Computed values

compound; symmetry; case; method; remark; result; observed
TiNbGa2As2; P4mm, No. 99; -; HISS; -; calculated energy gap 0.00 eV; -
Zr2Ge; P4/nmm; -; DFT (LDA); -; "N(E) within ~0.2 eV of EF 0.570 states/eV per atom; polycrystalline shear modulus in the Voigt-Reuss-Hill approximation 65.03 GPa; E_Hill 167.6 GPa; elastic modulus C11 178.3 GPa; elastic modulus C12 127.9 GPa; elastic modulus C13 72.03 GPa"; -
SiSe2 (silicon(IV) selenide); P2_1/c, No. 14; -; DFT (LDA); -; atomic volume 25.1 A^3/atom; SiSe2 (Ibam): volume 28.28 Å³/atom (diffraction)
CsAg3Br4; Pm-3m, No. 221; -; DFT (LDA); -; ne − no 0.000; -
BNbO4; I-4, No. 82; in the unit cell of BVO4; DFT-PBEsol; without LO-TO splitting; ω_max(Γ) 1052 cm^-1; -
In5GaAs2Bi4; C2, No. 5; -; DFT-r2SCAN; -; atomic volume 33.7 A^3/atom; -
AlPS4 (aluminium thiophosphate); I-4, No. 82; -3% isotropic strain within the (001) plane; DFT-r2SCAN; -; "elastic strain energy 3.265 meV atom⁻¹; average in-plane stress (σxx + σyy)/2 (tensile > 0) -0.728 GPa"; -
LiFeHf2O6; R3, No. 146; -; DFT-r2SCAN; -; calculated energy gap 1.98 eV; -
Cs2Al2P2S; C2/m, No. 12; -; PBEsol0; -; calculated energy gap 3.21 eV; -
3R-copper indium oxide; -; -; optB86b-vdW; -; calculated smallest direct gap 0.767 eV; -
Pd5Ni; P4/mmm; -; DFT-r2SCAN; -; K0 185 GPa; -
Li3TaSe2Te2; Cmm2, No. 35; uniaxially strained by +1.5% along [010]; DFT-PBEsol; without LO-TO splitting; ω_max(Γ) 384 cm^-1; -